First-principles data

When Ga₄N₃P (#160) is calculated with r2SCAN+SOC (remark: doubtful: it includes the strain energy of another functional's geometry), the formation enthalpy is -0.40 eV/atom.
When Ba₄Rb₃CsAs₂Sb₂ (#107) is calculated with GGA-PBEsol, the formation enthalpy is -0.72 eV/atom.
We ran SevenNet-l3i5 (machine-learned potential) on KCO₂H (#63) and found that its formation enthalpy is -1.32 eV/atom. Measurements on KCO2H (Cmcm) find a formation enthalpy of -1.409 eV/atom (298.15 K, critically evaluated thermochemical data).
We ran r2SCAN meta-GGA on SrZnSi (P63/mmc) and found that its formation enthalpy is -0.52 eV/atom.
When the lanthanum bismuth selenide La₃Bi₂Se (#164) is calculated with HSE06 hybrid DFT (remark: doubtful: it includes the strain energy of another functional's geometry), the formation enthalpy is -1.59 eV/atom.
We ran r2SCAN+SOC on the zirconium niobium carbide Zr₅NbC₅ (#12) (remark: doubtful: it includes the strain energy of another functional's geometry) and found that its formation enthalpy is -0.93 eV/atom.
We ran MACE-MPA-0 (machine-learned potential) on CoAg₃Ti₃Al intermetallic (#21) (remark: doubtful: it relaxed to a cell whose proportions differ from the given one's by over 8%) and found that its formation enthalpy is 0.05 eV/atom.
We ran PBEsol+D3(BJ) on Ba2Ca2Ag4TeS3F4 (I4mm) (remark: doubtful: it includes the strain energy of another functional's geometry) and found that its formation enthalpy is -2.18 eV/atom.
When Ti₂PtNiAl₂ intermetallic (#187) is calculated with MACE-MPA-0 (machine-learned potential), the formation enthalpy is -0.72 eV/atom.
We ran GGA-PBEsol on Ag₄ZnMgSi₂S₈ (#38) and found that its formation enthalpy is -0.56 eV/atom.
We ran PBEsol+D3 on Cs₈AgAu₃Bi₄ intermetallic (#12) and found that its formation enthalpy is -0.39 eV/atom.
When the scandium titanium antimonide Sc₄TiSb₅ (#139) is calculated with PET-OMat-S (machine-learned potential), the formation enthalpy is -0.80 eV/atom.
When Ti₅Pt₄Pd intermetallic (#123) is calculated with GGA-PBEsol, the formation enthalpy is -0.86 eV/atom.
We ran r2SCAN meta-GGA on Sc₃Ru₂Ni intermetallic (#123) and found that its formation enthalpy is -0.61 eV/atom.
When the calcium lanthanum iron oxide Ca₂LaFe₃O₉ (#164) is calculated with r2SCAN meta-GGA, the formation enthalpy is -2.44 eV/atom.
We ran MACE-MPA-0 (machine-learned potential) on UCuO4 (P21/c) and found that its formation enthalpy is -2.37 eV/atom.